Simulation summary

With r²SCAN, we obtain for hexagonal SrPdIn (space group P-62m, No. 189) a lattice parameter a of 7.631 Å, a c lattice constant of 4.436 Å, a calculated density of 6.878 g/cc, an average nearest-neighbor distance of 2.990 Å and a shortest interatomic distance of 2.887 Å.
When KMnF4 (P21/c) is measured, a = 5.744 Å (19.1 K, neutron powder diffraction, on the paper's own axes). With HSE, we obtain for monoclinic KMnF4 (space group P2_1/c, No. 14) a lattice parameter a of 5.852 Å, a lattice constant b of 7.749 Å, a c lattice constant of 7.786 Å, a calculated density of 3.199 g/cc, an average nearest-neighbor distance of 1.980 Å and an interaxial angle β in the conventional cell of 90.84 deg.
Calculations on a P_As center (3-fold site) in triclinic As2Te3 (space group P-1, No. 2) (1 in 20) with rVV10 yield a lattice parameter a of 4.125 Å, a lattice constant b of 7.559 Å, a c lattice constant of 10.20 Å, an average distance from the impurity site to the 3 nearest atoms of 2.635 Å and a ΔV_atom/V_atom of -0.250 %.
With r²SCAN, we obtain for Pt4Sn (space group Imma) a lattice parameter a of 3.919 Å, a lattice constant b of 5.587 Å, a c lattice constant of 15.11 Å, a calculated density of 18.05 g/cc, an average nearest-neighbor distance of 2.734 Å and a shortest interatomic distance of 2.681 Å.
With GGA-PBEsol, we obtain for an Er_Cd center in ilmenite CdSnO3 (space group R-3, No. 148) (1 in 8) a lattice parameter a of 5.497 Å, a c lattice constant of 15.04 Å, an average distance from the impurity site to the 6 nearest atoms of 2.304 Å and a ΔV_atom/V_atom of 1.098 %.
Calculations on In7GaAs5Sb3 (space group R3m) with r²SCAN yield a lattice parameter a of 4.400 Å and a c lattice constant of 86.42 Å.
With r²SCAN, we obtain for tetragonal BaPt2P (space group I4_1/amd, No. 141) a lattice parameter a of 5.250 Å and a c lattice constant of 15.19 Å.
With r²SCAN, we obtain for a Sb_Bi center in cubic NiBi2 (space group Pa-3, No. 205) (1 in 16) a lattice parameter a of 6.520 Å, an average distance from the impurity site to the 3 nearest atoms of 2.606 Å and a ΔV_atom/V_atom of -0.768 %.